When NiZnSrO3 (P21/m) is calculated with r²SCAN+U, the volume is 12.8 Å³ per atom. When In2GeSe2 (P-3m1) is calculated with r²SCAN+rVV10, the volume is 25.1 Å³ per atom. When Ba4SnC3 (C2/m) is calculated with DFT (r2SCAN), the volume is 32.5 Å³ per atom. We ran r²SCAN+rVV10 on Pd3InAs3 (Pc) and found that its volume is 17.8 Å³ per atom. Measurements on YNbO4 (C2/c) find a volume of 12.22 Å³/atom (diffraction). We ran DFT (r2SCAN) on tetragonal YNbO4 (I41/a) and found that its volume is 12.4 Å³ per atom. We ran r²SCAN+U on AgMn3F8 (P-1) and found that its volume is 12.4 Å³ per atom. We ran r²SCAN+rVV10 on BiScS2 (C2/c) and found that its volume is 24.4 Å³ per atom. We ran r²SCAN+rVV10 on KCs5AsI3 (P4/nmm) and found that its volume is 43.8 Å³ per atom. When Zn5Cr2N7 (Cc) is calculated with DFT (r2SCAN), the volume is 11.3 Å³ per atom. We ran DFT (r2SCAN) on Sn2Al3F17 (C2/c) and found that its volume is 13.7 Å³ per atom. We ran r²SCAN+rVV10 on AuCuSe (C2/c) and found that its volume is 19.6 Å³ per atom. We ran DFT (r2SCAN) on ZrCa3O5 (Pnma) and found that its volume is 14.1 Å³ per atom. We ran DFT (r2SCAN) on L21 Co2MnTi and found that its volume is 12.5 Å³ per atom. We ran r²SCAN+rVV10 on Al3Mn5K3SbO18 (P1) and found that its volume is 13.7 Å³ per atom. When SnSc3 (P63/mmc) is calculated with DFT (r2SCAN), the volume is 22.8 Å³ per atom. When BiNbSe4 (P2/c) is calculated with r²SCAN+rVV10, the volume is 27.1 Å³ per atom. When Sr2ScO3Cl (P4/nmm) is calculated with r²SCAN+rVV10, the volume is 16.6 Å³ per atom. When Sc2Mn2S5 (R3m) is calculated with r²SCAN+rVV10, the volume is 21.1 Å³ per atom. We ran r²SCAN+U+rVV10 on TiBiSiO5 (P1) and found that its volume is 13.4 Å³ per atom. We ran DFT (r2SCAN) on Hf6Ge (Cm) (no spin) and found that its volume is 21.2 Å³ per atom. When V2P (Amm2) is calculated with DFT (r2SCAN), the volume is 12.5 Å³ per atom. When RhO2H (P21/m) (spin-paired calculation) is calculated with r²SCAN+rVV10, the volume is 9.2 Å³ per atom. When IrNiMnScY (Pnma) is calculated with DFT (r2SCAN), the volume is 18.1 Å³ per atom. When ZrGe (Cmcm) is calculated with DFT (r2SCAN), the volume is 18.8 Å³ per atom. When Zr3InN5 (Pbam) is calculated with DFT (r2SCAN), the volume is 12.5 Å³ per atom. We ran DFT (r2SCAN) on ordered ZnTe0.75Se0.25 (Pmn21) and found that its volume is 27.0 Å³ per atom. Experiment gives PdSi (Pnma) a volume of 14.65 Å³/atom (diffraction). When MnP-type PdSi (Pnma) is calculated with DFT (r2SCAN), the volume is 14.8 Å³ per atom. When Cu6Ni2Al3GeS12 (I-4) is calculated with DFT (r2SCAN), the volume is 18.1 Å³ per atom. When CaAu (Cmcm) is calculated with DFT (r2SCAN), the volume is 25.2 Å³ per atom. When HgGe2Bi2 (P-1) is calculated with r²SCAN+rVV10, the volume is 29.2 Å³ per atom. We ran DFT (r2SCAN) on AlFe3NbHf (R3m) and found that its volume is 14.3 Å³ per atom. Experiment gives FeKO2 (Pbca) a volume of 15.55 Å³/atom (diffraction). When FeKO2 (Cc) is calculated with r²SCAN+U, the volume is 15.8 Å³ per atom.